Within r²SCAN+SOC, HfV5 (P-3m1) is found to have a computed band gap of 0.00 eV.

Within BLYP, Nb2CN (Cmc21) is found to have a volume of 11.9 Å³ per atom.

tetragonal FeSi2 (uniaxially strained by +2% along [001], zero transverse strain) was studied in PET-OMat-S (machine-learned potential) (remark: without LO-TO splitting), where its highest zone-center phonon equals 499 cm⁻¹.

Sn4ZnSe5 (I4) was studied in r²SCAN, where its formation energy equals -0.42 eV per atom.

Within SevenNet-l3i5+D3(BJ) (machine-learned potential), LaBiO2I2 (P4mm) is found to have a shear modulus (Hill average) of 17.20 GPa, a Young's modulus (Hill average) of 42.96 GPa, an elastic constant C11 of 91.45 GPa, an elastic constant C12 of 28.73 GPa, an elastic constant C13 of 13.97 GPa and an elastic constant C33 of 23.14 GPa.

CsKPdI2Cl2 (P2/m) was studied in r²SCAN+rVV10, where its computed band gap equals 1.20 eV.

Ag2CuPSe4 (I-4) was studied in HSE (remark: doubtful), where its hole mass (harmonic mean over directions) equals 0.765 m_e.

Within r²SCAN, C (Fd-3m) (under uniaxial strain of -1.2% in the [111] direction) is found to have a lattice constant a of 3.550 Å, a density of 3.565 g/cm³, a mean distance to the nearest neighbour of 1.526 Å, a shortest distance from C to its first shell of neighbours of 1.526 Å, a longest distance from C to its first shell of neighbours of 1.541 Å and a mean transverse strain of 0.057 %. In experiments on unstrained C (cubic, Fd-3m), a = 3.57 Å (298 K). In experiments on unstrained C (diamond, Fd-3m), the density is 3.514 g/cm³ (theoretical (X-ray) density).

Pt2NiZn (Cmmm) was studied in LDA, where its density of states within about 0.2 eV of the Fermi level equals 0.938 states/eV per atom and its mean Fermi velocity equals 3.526 10⁵ m/s.

Ag2ZnSiO4 (Pc) (under uniaxial strain of +0.5% in the [001] direction) was studied in HSE12, where its computed band gap equals 2.75 eV.

ordered Zr0.5Ti0.5Si (Amm2) was studied in PBEsol+DMFT, where its largest lasting moment of a d shell in the paramagnet equals 0.090 μB, its largest instantaneous moment of a d shell equals 1.628 μB and its mass enhancement of the quasiparticles equals 1.096.

LaZnSi (P63/mmc) was studied in HSE12s, where its volume equals 22.7 Å³ per atom.

BeHgZn2S4 (R3m) was studied in PET-OMAD-S+D3(BJ) (machine-learned potential), where its volume equals 18.7 Å³ per atom.

Ni2AuAl (P4/mmm) was studied in GGA-PBEsol (remark: doubtful: the average over energy may be far from the value at the Fermi level itself, and can even change the other way), where its density of states within about 0.2 eV of the Fermi level equals 0.383 states/eV per atom.

Ta2ZnAl (Amm2) (+1% biaxial strain in the (001) plane) was studied in GGA-PBEsol, where its volume equals 16.2 Å³ per atom.

Cs2SICl3Br2 (Fmm2) was studied in HSE, where its computed smallest direct gap equals 2.496 eV.

wurtzite GaP (P63mc) (under 1 GPa) was studied in r²SCAN, where its change in volume equals -1.110 %.

Within HSE, Cs4TlI4Cl (I4) is found to have a lowest optical phonon at the zone centre (negative if imaginary) of 25.13 cm⁻¹.

HfZrCo2Zn (Imm2) was studied in MACE-MPA-0 (machine-learned potential) (remark: without LO-TO splitting), where its highest zone-center phonon equals 248 cm⁻¹.

As4Se3Te3 (Cm) (-1% biaxial strain in the (100) plane) was studied in r²SCAN+D3(BJ), where its volume equals 25.5 Å³ per atom.

Al2TaNbS8 (Immm) was studied in LDA, where its density of states within about 0.4 eV of the Fermi level equals 0.192 states/eV per atom.

zinc-blende HgTe ((001) in-plane biaxial strain of -2.4%) was studied in WC, where its lowest optical phonon at the zone centre (negative if imaginary) equals 132.0 cm⁻¹.

Within r²SCAN, Co3Si (Pm-3m) is found to have a formation energy of -0.15 eV per atom.

Within HSE, ScAlN2 (P2/m) is found to have a computed smallest direct gap of 1.906 eV.

NbMo3 (Fm-3m) was studied in HSE, where its density of states within about 0.2 eV of the Fermi level equals 0.418 states/eV per atom, its mean Fermi velocity equals 8.572 10⁵ m/s, its shear modulus (Hill average) equals 114.9 GPa, its Young's modulus (Hill average) equals 301.1 GPa, its elastic constant C11 equals 490.1 GPa and its elastic constant C12 equals 151.4 GPa.

Within PET-OMat-S (machine-learned potential), Hf3VC4 (I4/mmm) is found to have a formation energy of -0.78 eV per atom.

Within r²SCAN, Cs3P (P6/mmm) is found to have a volume of 64.7 Å³ per atom.

Within GGA-PBEsol, HfAgPtZn (I-4m2) is found to have a Poisson's ratio (Hill average) of 0.432.

Sb4S5 (P21) (under 1 GPa) was studied in SCAN, where its computed smallest direct gap equals 1.565 eV.

L10 CoPt (under uniaxial strain of +2% in the [001] direction) was studied in optB88-vdW, where its density of states within about 0.2 eV of the Fermi level equals 1.119 states/eV per atom, its mean Fermi velocity equals 3.877 10⁵ m/s, its spin polarisation near the Fermi level equals -63.86 %, its largest spin moment on one atom equals 1.848 μB, its energy relative to the unstrained cell equals 3.458 meV/atom and its uniaxial stress, positive in tension equals 4.112 GPa. In experiments on CoPt (P4/mmm), the ordered moment is 1.7 μB (for Co, on a powder).

Cd3Zn4S7 (R3m) was studied in DD-r²SCANH, where its computed smallest direct gap equals 2.802 eV.

Within MS-PBEl, Ca2ThS4 (Cmmm) (-1.5% uniaxial strain along [001]) is found to have an energy relative to the unstrained cell of 1.893 meV/atom and a uniaxial stress, positive in tension of -1.377 GPa.